DFT results

| compound | space group | case | theory | remark | result | lab value |
|---|---|---|---|---|---|---|
| KHS | I4/m | - | PET-OMat-S (machine-learned potential) | - | volume per atom 21.2 A^3/atom | - |
| AlNiF6 | R-3 | - | rMS-RPBEl | - | average DOS within approximately ±0.2 eV of the Fermi level 0.654 states/eV per atom; spin polarisation of the electronic states near the Fermi level 100 %; max. atomic spin moment m_s 0.960 Bohr magnetons | - |
| Al3GaN2AsP | Cm | - | N12 | - | average DOS within approximately ±0.4 eV of the Fermi level 0.158 states/eV per atom; ΔH_mix relative to Al3GaN2As2 (Cmm2) and Al3GaN2P2 (Cmm2) 6.756 meV atom⁻¹ | - |
| K2MgSnTe4 | I-42m | - | vdW-DF2 | - | volume per atom 37.8 A^3/atom | - |
| V4Mo | R-3m | under 12 GPa | r²SCAN | - | volume per atom 13.0 A^3/atom | - |
| BiAlF6 | R-3 | at 8 GPa | PBEsol+D3 | without LO-TO splitting | highest optical phonon frequency at Γ 620 cm^-1 | - |
| GaS | R-3m | +1.5% shear, axes [11-20] and [0001] | DD-RSH-CAM | - | calculated band gap 2.90 eV | GaS (3-layer polytype, R-3m): band gap 2.55 eV (film, room-temperature photoluminescence) |
| Pb3W2N6 | I4/mmm | - | SevenNet-l3i5 (machine-learned potential) | - | formation energy per atom 0.03 eV per atom | - |